crystal; symmetry; case; theory; remark; result; measured
CdPb; I41md, no. 109; -; r2SCAN, for the best-conducting or the mean polarisation; -; energy of the lowest plasmon for the best-conducting or the mean polarisation 9.89 eV; -
orthorhombic PtSi; -; -; r2SCAN; -; net magnetic moment 0.00 μB/atom; -
L10 NiCu; -; -; r2SCAN, Reuss's bound at 300 K; -; Reuss bulk modulus at 300 K by r2SCAN 179.0 GPa; -
wurtzite BAs; -; -; r2SCAN; -; "shear modulus 139 GPa; Young's modulus 314 GPa"; "BAs (cubic, F-43m): Young's modulus = 388 GPa (single crystal); BAs (zincblende, F-43m): shear modulus = 128 GPa (single crystal, averaged)"
NaMoO2; P-1, no. 2; -; HSE06; -; formation energy -1.77 eV/atom; -
Ti6NbCN6; R3m; -; r2SCAN; -; bulk modulus 295 GPa; -
Mg2ScS3; P-3m1, no. 164; -; r2SCAN+rVV10; -; "width of the hyperbolic range of photon energy 0.88 eV; chroma C* 29; lightness L* 55; redness a* -15; yellowness b* 25; least plasma energy over polarisations 0.08 eV"; -
pyrite-type MgTe2; Pa-3, no. 205; -; r2SCAN; -; "density 5.22 g/cm³; energy above competing phases -6 meV/atom; cohesive energy 2.80 eV/atom"; -
Ba3TeO6; P21/c, no. 14; temperature: 300; r2SCAN; -; lattice thermal conductivity along c at 300 K by the Boltzmann equation in r2SCAN 0.57 W/(m K); -
Hf5FeOs2O; P4/mmm, no. 123; -; r2SCAN; the magnetic order is undecided; net magnetic moment 0.04 μB/atom; -
Ba2TaVO6; I4/mmm, no. 139; temperature: 300, grain: 50; HSE06; -; "share of the heat-carrying phonons' scattering that is by four-phonon collisions at 300 K by the Boltzmann equation in HSE06 4.8 %; free path beyond which half of the heat is carried at 300 K by the Boltzmann equation in HSE06 35.2 nm; share of the lattice thermal conductivity in HSE06 at 300 K that is left in grains of 50 nm 59 %"; -
PtZn4; Cm; -; r2SCAN; -; volume 14.7 Å³/atom; -
Li2Ti5N7; C2/m, no. 12; double counting: following, bands: r2scan, kelvin: 600, wavelength: 5000; r2SCAN+DMFT at 600 K with no U on the anions; -; "paramagnet's gap in DMFT's optics 0.0 eV; reflectance at 5000 nm by DMFT 91 %; absorption coefficient at 5000 nm by DMFT 27.8 per μm; weight of the conductivity under 0.5 eV by DMFT, as a share of the bands' 90 %; solar absorptance of a flat surface by DMFT 68 %; daylight transmittance of a metal's 10 nm film by DMFT 53 %"; -
CoNiSiP; Pmc21, no. 26; -; r2SCAN; -; "density 6.35 g/cm³; energy above competing phases 40 meV/atom; cohesive energy 4.83 eV/atom; states at Fermi level 0.31 per eV per atom"; -
B4AsP3; I-42m; temperature: 300; HSE06; -; "lattice thermal conductivity in its best direction at 300 K by the Boltzmann equation in HSE06 320.28 W/(m K); mean lattice thermal conductivity with one isotope of each element at 300 K by the Boltzmann equation in HSE06 329.27 W/(m K); share of the heat-carrying phonons' scattering that is by four-phonon collisions at 300 K by the Boltzmann equation in HSE06 3.0 %; free path beyond which half of the heat is carried at 300 K by the Boltzmann equation in HSE06 862.4 nm; lattice thermal conductivity along a at 300 K by the Boltzmann equation in HSE06 320.28 W/(m K); lattice thermal conductivity along b at 300 K by the Boltzmann equation in HSE06 320.28 W/(m K)"; -
Ti3Nb3W2O16; P-1, no. 2; -; optB86b-vdW; -; "density 6.43 g/cm³; states at Fermi level 0.595 per eV per atom"; -
Na2TlBi; Fm-3m, no. 225; -; HSE06; without spin-orbit coupling; computed band gap 0.34 eV; -
AlGe2; Pmma, no. 51; -; r2SCAN, from the Fermi surface; -; mean plasma frequency 4.01 eV; -
MgCdZnP2; P3m1; -; HSE06; -; computed band gap 1.35 eV; -
FeCrF6; P312, no. 149; -; r2SCAN+U; -; volume 11.3 Å³/atom; -
Ti2SeS3; C2/m, no. 12; (001) face; r2SCAN+rVV10; -; surface energy 0.18 J/m2; -
CaYC2; Cm, no. 8; -; a learned potential, on a structure that the potential relaxed and DFT didn't; -; "volume by a learned potential, on a structure that it relaxed and DFT didn't 20.21 Å³ per atom; formation energy by a learned potential, on a structure that it relaxed and DFT didn't -0.153 eV per atom; energy above rivals by a learned potential, on a structure that it relaxed and DFT didn't 192 meV per atom"; -
BaY2Au2ZnSb4; I-42d, no. 122; (101) face; r2SCAN; perhaps lowered by a distortion; surface energy 0.58 J/m2; -
NbW3; Pm-3n, no. 223; (211) face; r2SCAN; -; work function 4.25 eV; -
CaZrS3; Pnma, no. 62; -; HSE06+D3; -; formation energy -2.03 eV/atom; -
Sr15LaBi12Br4; Im-3m; -; r2SCAN+rVV10, from the optical spectrum; -; plasma energy of the free electrons 2.24 eV; -
LiMgAlF6; P312, no. 149; -; DD-RSH-CAM; -; computed band gap 14.99 eV; -
Sc3CO2; Immm, no. 71; -; r2SCAN; -; "width of the clear window above the lowest plasmon 0.37 eV; width of the hyperbolic range of photon energy 0.00 eV; chroma C* 19; lightness L* 46; redness a* -15; yellowness b* -13"; -
Sc3NbN4; Pm-3m, no. 221; -; r2SCAN; -; bulk modulus 244 GPa; -
Ti3Nb2N4; P-3m1, no. 164; -; r2SCAN; -; volume 10.8 Å³/atom; -
SrSn4; Cmcm; -; r2SCAN; -; volume 29.0 Å³/atom; volume = 28.32 Å³/atom (293 K, diffraction)
Sc3AlO; Pm-3m, no. 221; (110) face; r2SCAN+rVV10; -; work function 2.92 eV; -